spinel Sn3N4 [Fd-3m] | DFT-PBEsol | mean atomic volume: 13.2 A^3/atom
SiGe5N8 [Pm], biaxially strained by +3% in the (001) plane | DFT-PBEsol | mean atomic volume: 12.4 A^3/atom
EuZnSiSe4 [Ama2], biaxially strained by +1% in the (010) plane | DFT (LDA) | mean atomic volume: 23.9 A^3/atom
Cu2SnP2Cl2 [Fmm2] | PBE+D3(BJ) | mean atomic volume: 20.6 A^3/atom
SnSeTe [P-6m2] | PBE+D3(BJ) | mean atomic volume: 27.3 A^3/atom
HgS [P3221] | PBE+D3(BJ) | mean atomic volume: 23.4 A^3/atom [observed: volume 23.55 Å³/atom (diffraction)]
YSc2In3N6 [I4mm] | DFT-PBEsol | mean atomic volume: 12.4 A^3/atom
Li2CaSi2O6 [R-3] | DFT-PBE | mean atomic volume: 13.5 A^3/atom
ZnPbSe2 [R-3m] | DFT-PBEsol | mean atomic volume: 23.0 A^3/atom
NbMoS2Se2 [Cm] | PBE+D3(BJ) | mean atomic volume: 18.8 A^3/atom
tetragonal PbTiO3 [P4mm] | PBE+U | mean atomic volume: 14.1 A^3/atom [observed: volume 12.62 Å³/atom (298 K, diffraction)]
HfTiO4 [P-4m2] | PET-OMAD-S (machine-learned potential) | mean atomic volume: 10.3 A^3/atom
MgZn2O3 [Cm], +0.8% uniaxial strain along [100] | PET-OMat-S (machine-learned potential) | mean atomic volume: 12.4 A^3/atom
CoCuSn2 [P-3m1], biaxially strained by -1% in the (11-20) plane | PET-MAD-S 1.6 (machine-learned potential) | mean atomic volume: 17.5 A^3/atom
Co3Pd3Sb2 [P4mm] | DFT-PBEsol | mean atomic volume: 14.1 A^3/atom
Co [Fm-3m], no spin | DFT-PBEsol | mean atomic volume: 9.8 A^3/atom [observed: Co (Fm-3m): volume 11.13 Å³/atom (diffraction)]